[r²SCAN+rVV10] Co2Ir4GaAl (P4/mmm, tetragonal): longitudinal acoustic velocity (polycrystalline average) = 5.118 km/s, transverse acoustic velocity v_T in polycrystalline form = 2.620 km/s, Debye temperature from elastic wave velocities = 369.9 K
[HISS] TaNbNi2Si2 (Pmn21, orthorhombic), under 8 GPa: theoretical electronic band gap = 0.00 eV
[vdW-DF-cx] PtPd3Co4 (I4/mmm): theoretical electronic band gap = 0.00 eV
[HSE06] carbon dioxide (CO2) (P42/mnm, tetragonal): theoretical electronic band gap = 8.43 eV
[PBEsol] Heusler LuNi2Sn: cell volume per atom = 15.7 Å3/atom [measured: volume 15.97 Å³/atom (diffraction)]
[BEEF-vdW] BaSeP2O8 (C2/m, monoclinic), biaxial ε_∥ = -3%, (001) plane: theoretical min. direct gap = 3.001 eV
[r²SCAN] YScTl2S4 (P2/m, monoclinic): transverse acoustic velocity v_T in polycrystalline form = 2.326 km/s, Debye temperature from elastic wave velocities = 263.9 K
[vdW-DF3-opt1] TiNb3C4 (Pmm2, orthorhombic), lattice fixed to that of TiNb3B4: N(E) within ~0.2 eV of E_F = 0.464 states/eV per atom